First-principles data

| Formula | Space group | System | Functional | Result | measured |
|---|---|---|---|---|---|
| Al2NP | #164 | - | rev-vdW-DF2 | a-axis length 2.999 Å; cell length c 6.111 Å; density ρ 3.452 g/cm3; mean distance to the closest neighbouring atom 2.216 Å | - |
| 4H-germanium | - | -1.2% biaxial strain in the (0001) plane | PBE | a-axis length 4.025 Å; cell length c 13.40 Å; density ρ 5.132 g/cm3; mean distance to the closest neighbouring atom 2.475 Å; shortest Ge–neighbor distance in the first coordination shell 2.475 Å; longest center-to-vertex distance in the Ge coordination polyhedron 2.509 Å | unstrained Ge (4-layer polytype, P63/mmc): a = 3.99, c = 13.107 Å (powder X-ray diffraction refinement); unstrained Ge (Fd-3m): density 5.323 g/cm³ (at STP) |
| Ba2BiTaO6 | R-3 | - | PBE | a-axis length 6.141 Å; cell length c 14.82 Å; density ρ 7.831 g/cm3; mean distance to the closest neighbouring atom 2.190 Å; shortest Bi–neighbor distance in the first coordination shell 2.367 Å; longest center-to-vertex distance in the Bi coordination polyhedron 2.367 Å | - |
| MgSiNSb | #156 | -2% uniaxial strain along [0001] | PBEsol | a-axis length 3.764 Å; cell length c 6.284 Å; density ρ 4.053 g/cm3; mean distance to the closest neighbouring atom 2.037 Å; shortest N–neighbor distance in the first coordination shell 1.704 Å; longest center-to-vertex distance in the N coordination polyhedron 1.704 Å | - |